D022 niobium trialuminide
functional: SCAN
mean atomic volume: 15.7 A^3/atom

kesterite copper zinc germanium sulfide
functional: revPBE+D3
mean atomic volume: 18.1 A^3/atom

Cu2O(SO4) [C2/m]
functional: PBE
mean atomic volume: 12.6 A^3/atom
measured: volume = 11.94 Å³/atom (diffraction)

RbSn<sub>2</sub>Br<sub>5</sub> [I4/mcm]
functional: AM05
mean atomic volume: 33.8 A^3/atom